| crystal | symmetry | case | theory | remark | result | experimental value |
|---|---|---|---|---|---|---|
| Pt3Se4S2 | R3, rhombohedral | - | DFT (LDA) | doubtful | density of states within about 0.2 eV of the Fermi level 0.185 states/eV per atom | - |
| Fe2TeSO8F2 | C2 | Ni substituting for Fe, 1 in 4 | DFT-PBEsol | - | theoretical widest gap near the Fermi level 0.582 eV; theoretical gap between filled and empty levels 0.582 eV | - |
| ordered PtS0.5Se1.5 | P3m1, trigonal | neutral Se antisite on the S site (Se_S), 24-atom supercell, elemental reference states | optB88-vdW | doubtful: it includes the strain energy of another functional's geometry | formation energy 0.51 eV | - |
| LaPt2GeSi | - | slab cut parallel to the (010) plane, ~11 Å slab cut parallel to the {100} planes of the tetragonal parent structure | BLYP | - | work function 3.46 eV | - |
| GeSi3C3Sn (11-20) | P3m1, trigonal | thickness t = 5.0 Å | PET-OMat-S (machine-learned potential) | - | surface energy 1.09 J/m² | - |
| TlSe (thallium monoselenide) | P6_3/mmc, hexagonal | (10-10) face, thickness t = 17.9 Å | PBE+D3(BJ) | - | work function 4.86 eV | - |
| Bi2O2Te (bismuth oxytelluride) | I4/mmm, tetragonal | - | DFT-PBEsol | - | lattice constant a 3.972 Å; lattice constant c 12.63 Å; density 9.626 g/cm³; mean distance to the nearest neighbour 2.552 Å; shortest distance between two atoms 2.339 Å | a = 3.98, c = 12.7 Å (tetragonal layered) |
| ordered InTe0.5S0.5 (100) | Pmn2_1, orthorhombic | thickness t = 8.4 Å | PBE0@PBE | - | ionization potential 6.05 eV | - |
| Fe2O3 | R-3c | - | r2SCAN+rVV10 | - | density of states within about 0.2 eV of the Fermi level 0.573 states/eV per atom; spin polarisation near the Fermi level 35.78 %; largest spin moment on one atom 3.343 μB | ordered moment 4.6 μB (for Fe) |
| KSbO3 (potassium metaantimonate) | R-3, rhombohedral | (10-11) face, thickness t = 18.2 Å | PBE0 | - | theoretical band gap 5.04 eV | - |
| Ba4In2S5Te2 (100) | P4/mbm, tetragonal | thickness t = 8.5 Å | DFT-PBE | - | surface energy 0.36 J/m² | - |
| monoclinic cobalt monogermanide (100) | - | thickness t = 5.8 Å | SevenNet-l3i5 (machine-learned potential) | - | surface energy 1.58 J/m² | - |
| HgZnS2 | P63mc | (10-10) surface, 3.4 Å film | DFT-HSE06 | - | theoretical band gap 2.36 eV | - |
| CsRbTl2BrCl5 | Imm2 | - | PBEsol+D3(BJ) | - | mean electron effective mass 0.21 electron masses | - |
| wurtzite boron phosphide | P6_3mc, hexagonal | - | MACE-MPA-0 (machine-learned potential) | - | formation energy -0.40 eV per atom | BP (F-43m): formation enthalpy -0.598 eV per atom (give or take 0.024, from β-rhombohedral boron and white phosphorus, at 298 K, by fluorine combustion calorimetry) |
| ordered MgSn0.5Si0.5N2 (100) | I-4, tetragonal | thickness t = 4.7 Å | PET-MAD-S 1.6+D3(BJ) (machine-learned potential) | - | surface energy 1.93 J/m² | - |
| WVSe4 | - | freestanding sheet | DFT-PBEsol | - | work function 5.37 eV | - |
| ordered Cd0.5Hg0.5Te (11-20) | P3m1, trigonal | thickness t = 4.6 Å | DFT-PBEsol | - | electron affinity 3.43 eV | - |
| MnP-type PtGe | Pnma | (100) surface, 8.6 Å film | DFT-PBEsol | - | surface energy 1.57 J/m² | - |
| B2 rhodium aluminide (110) | Pm-3m, cubic | thickness t = 6.4 Å | DFT-PBE | - | density of states within about 0.2 eV of the Fermi level 0.503 states/eV per atom | - |
| ordered MoS0.5Se1.5 | P3m1, trigonal | neutral vacancy on the Se sublattice (V_Se) (site 3 of 3), 24-atom supercell, elemental reference states | PBE+D3(BJ) | - | formation energy 3.08 eV | - |
| Bi2Te3 | R-3m | sheet, 1 layer | PBE+D3 | - | ionization potential 5.37 eV | Bi2Te3 (R-3m): ionisation energy 5.3 eV (photoemission threshold) |
| LiAlO2 (lithium aluminum oxide) | P4_12_12, tetragonal | neutral H interstitial (H_i), calculated in a cell of 32 atoms | DFT-PBEsol | - | largest shift of a host atom 0.353 Å | - |
| ordered In1.5Al0.5O3 | R3, rhombohedral | - | PBE+D3 | doubtful | hole mass (harmonic mean over directions) 2.693 m_e | - |